DFT results

[PET-MAD-S 1.6 (machine-learned potential)] CV2 [P-3m1]: average volume per atom = 10.7 Å3/atom; vs measured: CV2 (Pbcn): volume 10.99 Å³/atom (diffraction)
[DFT (LDA)] rutile NiF2 [P42/mnm], +2% biaxial strain in the (001) plane (remark: doubtful): average volume per atom = 10.2 Å3/atom; vs measured: unstrained NiF2 (P42/mnm): volume 11.11 Å³/atom (diffraction)
[DFT-PBEsol] cubic GeTe [Fm-3m]: average volume per atom = 25.8 Å3/atom; vs measured: volume 27.27 Å³/atom (diffraction)
[rVV10] InTe [Fm-3m]: average volume per atom = 31.6 Å3/atom; vs measured: volume 29.22 Å³/atom (diffraction)
[DFT-PBEsol] copper beryllium arsenide CuBeAs [P6_3/mmc]: average volume per atom = 13.4 Å3/atom
[DFT-PBEsol] Cu [Fm-3m], +1% biaxial strain in the (001) plane: average Fermi velocity = 10.84 10⁵ m/s, energy difference ΔE with respect to the unstrained lattice = 0.307 meV per atom
[DFT-r2SCAN] Bi2Se2Te, sheet, strained -1.6% along both in-plane axes: theoretical band gap = 1.68 eV
[DFT-PBEsol] Hg2Zn2S3Se [P3m1], on the lattice of Cd2Zn2S3Se: mean nearest-neighbor separation = 2.401 Å, average distance from the Hg site to its 4 nearest neighbors = 2.551 Å
[DFT-PBE] vacancy-ordered double perovskite K2TiCl6 [Fm-3m]: average high-frequency dielectric constant = 3.483, zero-frequency electronic refractive index (directional average) = 1.866, ne − no = 0.000
[PBE+D3(BJ)] zirconium platinum sulfide ZrPtS4 [P2/c], at 1 GPa: electron effective mass m* = 1.09 mₑ
[PBE+U] InCrO3 [Pna21], spins alternating (010) planes: largest local magnetic moment (spin contribution) = 2.959 μ_B; vs measured: InCrO3 (Pnma): ordered moment 2.5 μB (for Cr, at 1.5 K, by neutron diffraction, on a polycrystal)
[DFT-PBEsol] Hf4CN2 [Cmme], +1.6% biaxial strain in the (001) plane: unit-cell edge length a = 6.492 Å, cell parameter along the b axis = 9.239 Å, c-axis length = 6.304 Å, volumetric mass density = 13.25 g/cc, mean nearest-neighbor separation = 2.231 Å, shortest C nearest-neighbour distance = 2.262 Å
[DFT-r2SCAN] indium gallium aluminum phosphide InGaAlP3 [Cm]: theoretical smallest direct gap = 2.022 eV
[MS2] magnesium lanthanum yttrium oxide MgLaYO4 [I4mm]: electron effective mass m* = 0.53 mₑ
[DFT-PBE] Fe-Co-Ni compound FeCoNi [P3m1], +1.5% [0001] uniaxial strain: average DOS within approximately ±0.2 eV of the Fermi level = 1.169 states/eV per atom, average Fermi velocity = 2.556 10⁵ m/s, spin polarisation near the Fermi level = -69.85 %, largest local magnetic moment (spin contribution) = 2.495 μ_B
[DFT-PBE] zincblende CdS, (111)-plane biaxial strain: +0.75%: average volume per atom = 26.3 Å3/atom; vs measured: unstrained CdS (F-43m): volume 24.81 Å³/atom (diffraction)
[DFT-PBE] ordered Hf0.5Ti0.5N [Pmmn], (001)-plane biaxial strain: -2%: unit-cell edge length a = 3.068 Å, cell parameter along the b axis = 4.331 Å, c-axis length = 6.322 Å, volumetric mass density = 10.06 g/cc, mean nearest-neighbor separation = 2.143 Å, shortest N nearest-neighbour distance = 2.121 Å
[DFT-PBE] HfSi3O8 [P2], (001)-plane biaxial strain: +0.75%: theoretical smallest direct gap = 4.663 eV
[SevenNet-l3i5 (machine-learned potential)] ordered PtNiGa1.5Al1.5 [Pm], (001)-plane biaxial strain: +1.5%: average volume per atom = 15.5 Å3/atom
[WC] AlGaCdS4, sheet, on the lattice of AlGaMgS4 (remark: doubtful): work function φ = 6.47 eV
[PET-OMat-S (machine-learned potential)] rhodium boride Rh5B4 [P6_3/mmc]: average volume per atom = 10.9 Å3/atom; vs measured: volume 10.72 Å³/atom (diffraction)
[DFT-PBE] S [P3121]: theoretical smallest direct gap = 2.545 eV
[DFT-PBE] Ru-Co-Ag compound RuCoAg2 [Fm-3m]: theoretical band gap = 0.00 eV
[DFT-PBE] BiBa2SbO6 [Fm-3m], -1% [111] uniaxial strain: hole conductivity effective mass (directional harmonic mean) = 0.694 mₑ, energy difference ΔE with respect to the unstrained lattice = 0.705 meV per atom, uniaxial stress (+ tensile, − compressive) = -1.292 GPa
[DFT-r2SCAN] TaMo2CrN4 [P-6m2] (remark: doubtful: it includes the strain energy of another functional's geometry): E_f = -0.65 eV atom⁻¹
[DFT-PBEsol] Sc-Ag-Mg compound ScAg2Mg [Fm-3m], (110)-plane biaxial strain: -1.2%: average volume per atom = 18.1 Å3/atom
[DFT-PBEsol] Ge2SbGaTe5 [P3m1] (remark: doubtful: it includes the strain energy of another functional's geometry): E_f = -0.12 eV atom⁻¹
[DFT-PBEsol] WTeSe, sheet (remark: without LO-TO splitting): top zone-centre optical mode = 284 1/cm
[DFT-r2SCAN] ordered PtGe0.125Si0.875 [Pm]: E_f = -0.66 eV atom⁻¹
[DFT-PBE] Ni3Ir3GeSi2 [P-6], (0001)-plane biaxial strain: -0.75%: average volume per atom = 12.7 Å3/atom
[DFT-PBE] Mg2CdAsCl3 [P4/mmm]: unit-cell edge length a = 5.495 Å, c-axis length = 5.303 Å, volumetric mass density = 3.550 g/cc, mean nearest-neighbor separation = 2.665 Å
[DFT-PBE] indium gallium antimonide In6GaSb7 [R3m], (0001)-plane biaxial strain: +1.6%: energy difference ΔE with respect to the unstrained lattice = 4.344 meV per atom, average in-plane stress (tensile positive) = 1.193 GPa